| Crystal | Space group | lab value | Functional | Result |
|---|---|---|---|---|
| In6Ir5La7Ge3 | P-6, hexagonal | - | r²SCAN | states at the Fermi level per eV per atom of its element (La 5d) 0.74; states at the Fermi level per eV per atom of its element (La 4f) 0.10; states at the Fermi level per eV per atom of its element (Ir 5d) 0.67; states at the Fermi level per eV per atom of its element (In 5s) 0.024; states at the Fermi level per eV per atom of its element (In 5p) 0.63; states at the Fermi level per eV per atom of its element (Ge 4s) 0.040 |
| In2Ag4MgLa | R-3m, rhombohedral | - | r²SCAN | states at the Fermi level 0.47 per eV per atom |
| Ga2Sn3 | R-3c | - | r²SCAN | electrons per atom (filled shells, Ga 4s) 1.3; band centre from the Fermi level (filled shells, Ga 4s) -5.89 eV; electrons per atom (filled shells, Ga 4p) 2.0; band centre from the Fermi level (filled shells, Ga 4p) -3.99 eV; electrons per atom (filled shells, Sn 5s) 1.5; band centre from the Fermi level (filled shells, Sn 5s) -6.61 eV |
| SrCo3B2 | P6/mmm | - | r²SCAN | mean Bader basin volume (Sr) 14.4 Å³; mean Bader basin volume (Co) 11.7 Å³; mean Bader basin volume (B) 8.7 Å³ |
| Cu3O6Se | Cmcm, orthorhombic | - | r2SCAN+U | mean Bader basin volume (Cu) 11.1 Å³; mean Bader basin volume (Se) 8.8 Å³; mean Bader basin volume (O) 14.1 Å³ |
| Al2AgPtLa | P4/nmm, tetragonal | - | r²SCAN | unscreened plasma energy of free electrons 4.42 eV; least unscreened plasma energy over polarisations 2.87 eV; lowest plasmon 12.86 eV; plasmonic quality −ε1/ε2 at 633 nm 0.50; sunlight absorbed by an opaque piece 36 %; daylight through a 10 nm film 34 % |
| RhSbP | P21/c | - | r²SCAN | bulk over shear modulus 1.56; longitudinal sound speed 5.89 km/s; transverse sound speed 3.46 km/s; mean sound speed 3.84 km/s; Debye temperature 432 K; minimum lattice thermal conductivity 1.0 W/(m K) |
| PuCaCl6 | R-3, rhombohedral | - | r2SCAN+U | quadrupole coupling size (Cl) 13.6 MHz; highest NQR line (Cl) 6.89 MHz |
| W2Y2O9 | P2_1/c, monoclinic | - | r²SCAN | formation energy -3.01 eV/atom |
| Sm2BaTe4 | Pnma, orthorhombic | - | r2SCAN+rVV10 | formation energy -1.85 eV/atom |
| GaCdBr5 | C2/c, monoclinic | - | r2SCAN+rVV10 shifted to the HSE06 gap | refractive index at 589 nm (at 15° from a) 1.97; refractive index at 589 nm (along b) 1.98; refractive index at 589 nm (at 13° from c) 2.04 |
| NaSr2NpTe4 | P2/m | - | r2SCAN+rVV10 | electron mass (along b) 0.25 m_e; electron mass (along [101]) 0.35 m_e; electron mass (along [10−1]) 3.7 m_e |
| AlInSr2S5 | Cmc2_1, orthorhombic | - | r2SCAN shifted to the HSE06 gap | refractive index at 589 nm (along a) 2.40; refractive index at 589 nm (along b) 2.37; refractive index at 589 nm (along c) 2.37 |
| Cu4CaP3 | P4/mmm, tetragonal | - | r²SCAN | nearest neighbours (P–P) 2.24 Å; nearest neighbours (Cu–P) 2.36 Å; nearest neighbours (Ca–P) 3.03 Å |
| Tl3La2NpSe6 | C2/m | - | r2SCAN+rVV10 | distance to the next valence band of its spin 0.00 eV |
| Ni4NbGe2 | P4_2/mnm, tetragonal | - | r²SCAN | mean Bader charge (Nb) 1.26 e; mean Bader charge (Ni) -0.18 e; mean Bader charge (Ge) -0.28 e |
| InCe2Br8 | C2/m, monoclinic | - | HSE | sizes of the largest moments within atomic spheres (Ce) 1.00 μB; sizes of the largest moments within atomic spheres (In) 0.29 μB |
| C13H14BN3O | P1, triclinic | volume = 10.20 Å³/atom (293 K, diffraction) | r2SCAN+rVV10 | volume 9.6 Å³/atom |
| AlSc2YC | P4/mmm, tetragonal | - | r²SCAN | formation energy -0.62 eV/atom |
| PuInSc2O8 | Cmmm, orthorhombic | - | r2SCAN shifted to the HSE06 gap | calculated onset above band gap 0.13 eV; onset of direct absorption at 10 per μm 3.08 eV; direct absorption at 589 nm 0.00 per μm; efficiency of an ideal solar cell 0.5 μm thick by direct absorption 8.3 % |
| Y3AlC | Pm-3m | - | r²SCAN | sunlight absorbed by an opaque piece 54 %; daylight through a 10 nm film 24 %; mean interband ε2 from 800 to 2500 nm 17 |
| Ag5As | Cmmm, orthorhombic | - | r²SCAN | field gradient Vzz (As) 2.63 ×10²¹ V/m²; field gradient's asymmetry (As) 0.11; quadrupole coupling size (As) 19.8 MHz; highest NQR line (As) 9.91 MHz |
| Y4Rh3Bi8 | P-4m2 | - | r2SCAN+rVV10 | calculated band gap 0.00 eV |
| CuAu8Ge2 | C2/m | - | r²SCAN | permittivity at 633 nm (ε1) -13; permittivity at 633 nm (ε2) 20 |